| Compound | Space group | System | Method | Remark | Volume [Å³/atom] | measured |
|---|---|---|---|---|---|---|
| Cu2ZnGeS4 | Ama2 | -2% biaxial strain in the (001) plane | HSE06 | doubtful: the cell may not be fully relaxed | 18.9 | - |
| wolframite-type MgWO4 | - | - | PET-OMAD-S (machine-learned potential) | - | 11.0 | volume 10.98 Å³/atom (diffraction) |
| TaHf2S4Se2 | P3m1 | - | rev-vdW-DF2 | - | 22.5 | - |
| ordered In0.8Ga0.2As0.6Sb0.4 | Imm2 | +2.25% biaxial strain in the (010) plane | PBEsol | - | 24.4 | - |
| Sc-Au-Ga compound ScAuGa | P-6m2 | - | r2SCAN | - | 18.4 | - |
| Ti3Ni4Ge2Si2 | Immm | +1% biaxial strain in the (001) plane | SevenNet-0 (machine-learned potential) | - | 13.4 | - |
| ScInGaCoO6 | R3 | - | r2SCAN | - | 10.5 | - |
| Cr2B3 (chromium boride) | Cmcm | +1% uniaxial strain along [010] | r2SCAN | - | 7.8 | unstrained Cr2B3 (Cmcm): volume 8.10 Å³/atom (diffraction) |